Simulation summary

| Formula | Symmetry | Case | Functional | Remark | Result | lab value |
|---|---|---|---|---|---|---|
| Ag2InAsS4 | Aem2, no. 39 | - | PBEsol | doubtful: the cells may differ in a second way, such as a distortion that only some of them made, so their differences needn't come from the stated change | energy relative to the I-4 ordering -29.30 meV atom⁻¹ | - |
| TiNi6Pb | P4/mmm, no. 123 | - | HSE06 | - | formation enthalpy -0.15 eV atom⁻¹ | - |
| CoPt3Ni4 | Imm2 | - | PET-OMat-S (machine-learned potential) | without LO-TO splitting | ω_max(Γ) 244 cm⁻¹ | - |
| ZrSnSe2Te2 | P2/m, no. 10 | - | rVV10 | - | B_0 32 GPa | - |
| Cd4Zn4Se7Te | Pmm2, no. 25 | - | HSE06 | - | maximum distance from Te to its first-shell neighbors 2.780 Å | - |
| Ni4AgPdSn8 | C2/m, no. 12 | under biaxial strain of -3% in the (001) plane | r²SCAN | - | unit-cell parameter a 17.44 Å; lattice parameter b 4.057 Å; unit-cell parameter c 7.503 Å; mass density 8.811 g/cm3; average nearest-neighbor distance ⟨d_NN⟩ 2.587 Å; d_min(Ag–first shell) 2.573 Å | - |
| LiNbO3-type MgTiO3 | R3c | +2% biaxial strain in the (0001) plane | r2SCAN+rVV10 | - | cell volume per atom 10.4 Å^3/atom | unstrained MgTiO3 (R-3): volume 10.26 Å³/atom (diffraction) |
| Ta8Pt | I4/mmm, no. 139 | - | EAM (force field) | - | B_0 191 GPa | - |
| TiMoSnS6 | R3 | - | rev-vdW-DF2 | - | formation enthalpy -0.82 eV atom⁻¹ | - |
| Cu5PtNi2 | I4/mmm, no. 139 | - | SevenNet-l3i5 (machine-learned potential) | - | elastic constant C44 84.27 GPa; Voigt-Reuss-Hill Poisson ratio ν_VRH 0.354; longitudinal sound velocity v_l (polycrystalline) 4.730 km s⁻¹; polycrystalline shear wave velocity 2.250 km s⁻¹; Debye temperature (elastic) 328.8 K | - |
| MnCr3Te4 | P-42m, no. 111 | - | r²SCAN | - | formation enthalpy -0.21 eV atom⁻¹ | - |
| Ru5Pt2Si2Ge2 | P3m1, no. 156 | P = 10 GPa | MACE-MPA-0 (machine-learned potential) | - | cell volume per atom 14.1 Å^3/atom | - |